{"formula": "Sr2Na4SeS3", "sg": "Cm", "xc": "r2SCAN meta-GGA", "ΔE_f [eV/atom]": -1.73}
{"formula": "FePd₉Sn₂", "sg": "P4/mmm", "case": "neutral Pd-on-Sn antisite (Pd_Sn), 24-atom cell, from the pure elements", "xc": "r2SCAN meta-GGA", "E_f [eV]": 1.76}
{"formula": "In₄GaTe₄Se(100)", "sg": "Imm2", "case": "6.4 Å film", "xc": "HSE06 hybrid DFT", "remark": "doubtful: it includes the strain energy of another functional's geometry", "specific surface energy [J/m²]": 0.31}
{"formula": "Cu₁₀In₅B₅As₂S₁₈", "sg": "P1", "case": "close pair", "xc": "DFT-LDA", "calculated max. energy gap near E_F [eV]": 1.081, "calculated E_gap (HOMO-LUMO) [eV]": 0.000}
{"formula": "KAuS₃", "sg": "C2/c", "case": "K-site Cs (Cs_K), 1 in 6", "xc": "optB88-vdW", "remark": "doubtful: it includes the strain energy of another functional's geometry", "substitution energy [eV]": -0.13}
{"formula": "CsO₄Br(001)", "sg": "I4₁/amd", "case": "7.4 Å film", "xc": "SevenNet-l3i5 (machine-learned potential)", "specific surface energy [J/m²]": 0.08}
{"formula": "RuSn", "sg": "Pm3̄m", "case": "neutral Ru vacancy (V_Ru), 32-atom cell", "xc": "r2SCAN meta-GGA", "average outward relaxation of the first-neighbor shell around the defect [angstrom]": -0.064, "largest host-atom relaxation distance [angstrom]": 0.064}
{"formula": "NbGaF6", "case": "(001) film, about 13 Å thick (on the ordered crystal's own axes), with Cl for the outermost F", "xc": "WC", "calculated minimum vertical band gap [eV]": 2.934}
{"formula": "Hf₆GeAs₂", "sg": "P31m", "case": "Hf-site Nb (Nb_Hf) (12-fold site), 1 in 18", "xc": "r2SCAN meta-GGA", "substitution energy [eV]": 0.45}
{"formula": "InSnSe₃", "sg": "P3̄1m", "case": "two-dimensional structure, 1 layer", "xc": "r2SCAN+rVV10", "cleavage energy [J/m²]": 0.25}
{"formula": "VCo₇", "sg": "Fm3̄m", "xc": "r2SCAN meta-GGA", "remark": "doubtful", "density of states N(E) averaged over approximately E_F ± 0.4 eV [states/eV per atom]": 0.823, "degree of spin polarisation around E_F [%]": -66.06, "maximum spin magnetic moment on a single atom [Bohr magnetons]": 2.041}
{"formula": "CsKPdH4", "sg": "I-4m2", "case": "(100) surface, 9.1 Å film", "xc": "HSE06 hybrid DFT", "specific surface energy [J/m²]": 0.15}
{"formula": "MoO₃-II", "case": "Mo-site Lu (Lu_Mo), 1 in 8", "xc": "r2SCANh", "calculated max. energy gap near E_F [eV]": 2.080, "calculated E_gap (HOMO-LUMO) [eV]": 2.080, "net spin magnetic moment per cell [Bohr magnetons]": 3, "maximum spin magnetic moment on a single atom [Bohr magnetons]": 1.345, "measured": "undoped MoO3 (orthorhombic, Pnma): band gap = 3.03 eV (powder, UV-vis diffuse reflectance)"}
{"formula": "Ga4S4TeSe", "sg": "Imm2", "xc": "CAM-B3LYP", "remark": "doubtful: it includes the strain energy of another functional's geometry", "enthalpy of mixing ΔH_mix from the I41md end members Ga₂S₂Te and Ga₂S₂Se [meV atom⁻¹]": 3.633}
{"formula": "MnIrSi₂", "sg": "C2/m", "xc": "DFT (PBEsol)", "mean atomic volume [Å³/atom]": 11.8}
{"formula": "body-centered cubic Ta(311)", "case": "4.5 Å film", "xc": "vdW-DF2", "density of states N(E) averaged over approximately E_F ± 0.2 eV [states/eV per atom]": 1.171}